With HISS, we obtain for hcp scandium (P6₃/mmc) a cell volume per atom of 25.7 Å³/atom. In experiments on it, the volume is 24.81 Å³/atom (diffraction).
With vdW-DF-C09, we obtain for tetragonal SrCaSb (I4/mmm) (at 6 GPa) a cell volume per atom of 29.2 Å³/atom.
Calculations on orthorhombic osmium diboride (Pmmn) with LDA yield a cell volume per atom of 9.0 Å³/atom. Experiment gives it a volume of 9.14 Å³/atom (diffraction).
With MACE-MPA-0 (machine-learned potential), we obtain for CaCdSe2 (P4/mmm) a cell volume per atom of 25.5 Å³/atom.
Calculations on MgZnSeTe (R3m) (-0.8% biaxial strain in the (0001) plane) with PBEsol yield a cell volume per atom of 26.9 Å³/atom.
With PET-OMAD-S (machine-learned potential), we obtain for ZnLi3 (Pm-3m) a cell volume per atom of 16.1 Å³/atom.
With PBEsol, we obtain for monoclinic CsGaTe₂ (C2/c) a cell volume per atom of 39.2 Å³/atom.
Calculations on monoclinic ordered Hg₀.₄Zn₀.₆S₀.₆Te₀.₄ (Cm) with r²SCAN yield a cell volume per atom of 25.2 Å³/atom.